Simulation summary

We ran r²SCAN on K4CdP2 (R-3m) (on the lattice of K4CdAs2) and found that its theoretical Eg (direct) is 1.156 eV.
We ran HSE06 on RbLiMg₃O₄ (Cm) and found that its theoretical Eg (direct) is 5.155 eV.
We ran HSE06 on CsRb₂Na₃P₂ (R3̄m) (in the CsRb₂Na₃As₂ lattice) and found that its theoretical Eg (direct) is 0.793 eV.
We ran SOGGA11-X on Cs₃PS₄ (I4̄3m) and found that its theoretical Eg (direct) is 5.392 eV.
When Ga₂STe₂ (I4₁md) (in the In₂STe₂ lattice) is calculated with HSE06, the theoretical Eg (direct) is 1.206 eV.
When hexagonal perovskite Ba₅Ta₄O₁₅ (-1.6% uniaxial strain parallel to [11̄00]) is calculated with r²SCAN50, the theoretical Eg (direct) is 7.958 eV, the strain energy is 2.670 meV/atom and the uniaxial tensile stress (negative in compression) is -3.848 GPa.
We ran HSE06 on ScInN2 (P4/nmm) (+1.5% biaxial strain in the (001) plane) and found that its theoretical Eg (direct) is 1.738 eV.
When AgCuZnSiS₄ (I4̄) is calculated with HSE06, the theoretical Eg (direct) is 2.379 eV.
When ScKS₂ (R3̄m) is calculated with rSCAN, the theoretical Eg (direct) is 2.826 eV.
We ran GW (G₀W₀@HSE06) on Ba2LaTaSe6 (R-3) and found that its theoretical Eg (direct) is 1.654 eV.
We ran HSE06+D3 on C₂HgN₂S₂ (C2/m) (pressurized to 1.5 GPa) and found that its theoretical Eg (direct) is 3.523 eV.
We ran HSE06 on Cd4MgSTe4 (R3m) and found that its theoretical Eg (direct) is 1.251 eV.
When MgZn₃Se₃Te (P3m1) (-1% (112̄0) biaxial strain) is calculated with r²SCAN, the theoretical Eg (direct) is 1.087 eV.
When NaIn2GaI4 (P2/m) is calculated with TPSSh, the theoretical Eg (direct) is 1.945 eV.
We ran TASK on FrInO₂ (I4̄2d) and found that its theoretical Eg (direct) is 3.286 eV.
We ran r²SCAN+rVV10 on B₂Al₂P₃As (P3m1) and found that its theoretical Eg (direct) is 1.365 eV.
We ran B3LYP on Ag₂CdGeS₄ (I4̄2m) (-2% uniaxial strain parallel to [100]) and found that its theoretical Eg (direct) is 1.929 eV. Measurements on unstrained Ag2CdGeS4 (Pna21) find a band gap of 2.32 eV (UV/vis/NIR diffuse reflectance).
When ZrSSe (P3m1) (pressurized to 3 GPa) is calculated with HSE06+D3(BJ), the theoretical Eg (direct) is 1.865 eV.
We ran r²SCAN on ScAlN₂ (R3̄m) (-0.8% uniaxial strain parallel to [112̄0]) and found that its theoretical Eg (direct) is 2.979 eV.
We ran r²SCAN+D4+SOC on Cs₂ZnF₄ (I4/mmm) and found that its theoretical Eg (direct) is 6.433 eV.
When Cs₂K₂ZnBi₂ (R3̄m) is calculated with DD-r²SCANH, the theoretical Eg (direct) is 1.700 eV.
When Cd₅Se₃Te₂ (R3m) is calculated with HSE06, the theoretical Eg (direct) is 0.985 eV. In experiments on CdSe0.6Te0.4 (hexagonal, P63mc), the band gap is 1.55 eV (film, optical absorption).
We ran HSEsol on Mg2ZnO3 (I4/mmm) (-1.6% uniaxial strain along [001]) and found that its theoretical Eg (direct) is 5.173 eV.
We ran PBEsol on K₂NaIrH₆ (Fm3̄m) (-0.8% (110) biaxial strain) and found that its theoretical Eg (direct) is 2.453 eV.
We ran DSH on NaMg₂AlS₄ (I4̄2m) (+2.4% (100) biaxial strain) and found that its theoretical Eg (direct) is 5.492 eV.
We ran rVV10 on Ba2BiTaO6 (R-3) and found that its theoretical Eg (direct) is 2.634 eV. As measured, Ba2BiTaO6 (R-3) has a band gap of 3.2 eV (film, 40 nm, optical absorption).
When InTe (P-6m2) is calculated with LDA, the theoretical Eg (direct) is 0.159 eV. Experimentally, InTe (tetragonal TlSe-type, I4/mcm) has a band gap of 0.4 eV (77 K, scanning tunnelling spectroscopy).
We ran GW (G₀W₀@HSE06) on BiN₂F₅ (Immm) and found that its theoretical Eg (direct) is 7.148 eV.
We ran HISS+SOC on CdGeP₂ (P4̄m2) (in the ZnGeP₂ lattice) and found that its theoretical Eg (direct) is 1.069 eV. Experimentally, unstrained CdGeP2 (I-42d) has a band gap of 1.8 eV (0 K).
When NbPtAl (F4̄3m) is calculated with HSE12, the theoretical Eg (direct) is 0.913 eV and the reciprocal of the direction-averaged inverse hole effective mass is 0.224 m₀.
We ran DD-RSH-CAM on Cd₂SnO₄ (Pbam) and found that its theoretical Eg (direct) is 3.135 eV.
We ran PBEsol on CuPt-ordered GaAlAs₂ (R3m) (+1.5% (0001) biaxial strain) and found that its theoretical Eg (direct) is 0.502 eV.